{"compound": "CsRbSn2Br6", "space_group": "P4/mmm, no. 123", "method": "DFT (PBE)", "formation energy per atom [eV atom⁻¹]": -1.29}
{"compound": "B11 TiAg", "method": "MACE-MPA-0 (machine-learned potential)", "V/N [Å^3/atom]": 17.6, "measured": "TiAg (P4/mmm): volume = 17.17 Å³/atom (diffraction)"}
{"compound": "Fe2Co2PtNi", "space_group": "P4mm, no. 99", "method": "SevenNet-0 (machine-learned potential)", "remark": "without LO-TO splitting", "highest phonon wavenumber at q = 0 (without LO–TO splitting) [cm-1]": 278}
{"compound": "strontium bismuth tantalum oxide", "space_group": "I4/mmm, no. 139", "system": "at 2 GPa", "method": "r2SCAN meta-GGA", "relative volume variation [%]": -1.510}
{"compound": "zinc-blende mercury(II) selenide", "system": "biaxial ε∥ = +3%, (001) plane", "method": "PET-OMAD-S (machine-learned potential)", "strain energy per atom [meV/atom]": 5.369, "avg. in-plane stress (+ = tension) [GPa]": 0.982}
{"compound": "Ga7CCl12", "space_group": "R-3, no. 148", "system": "at 8 GPa", "method": "DFT (PBE)", "N(E) within ~0.4 eV of EF [states/eV per atom]": 0.163}
{"compound": "ZrVS4", "space_group": "Pc", "system": "no spin", "method": "DFT (PBEsol)", "cell parameter a [Å]": 5.843, "unit-cell parameter b [Å]": 6.162, "cell length c [Å]": 5.746, "density ρ [g/cm^3]": 4.342, "average nearest-neighbor distance ⟨dNN⟩ [Å]": 2.389}
{"compound": "Zn2InAl3O8", "space_group": "R-3m, no. 166", "system": "at 12 GPa", "method": "r2SCAN meta-GGA", "cell parameter a [Å]": 5.669, "cell length c [Å]": 14.61, "density ρ [g/cm^3]": 5.567, "average nearest-neighbor distance ⟨dNN⟩ [Å]": 1.911, "shortest bond length from Zn to its first coordination sphere [Å]": 1.934, "maximum first-shell Zn–neighbour separation r_max [Å]": 1.982}
{"compound": "GaB5P3As3", "space_group": "P3m1, no. 156", "method": "DFT (PBEsol)", "N(E) within ~0.4 eV of EF [states/eV per atom]": 0.157}
{"compound": "Y2InN3", "space_group": "I4/mmm", "method": "DFT-LDA", "remark": "doubtful", "electron effective mass m* [m₀]": 0.23}
{"compound": "PbGe4Se3Te2", "space_group": "R3m", "system": "-1.2% biaxial strain in the (0001) plane", "method": "r2SCAN meta-GGA", "electron effective mass m* [m₀]": 0.23}
{"compound": "GaBAsSb", "space_group": "Pmm2, no. 25", "method": "AM05", "remark": "doubtful", "N(E) within ~0.2 eV of EF [states/eV per atom]": 0.043}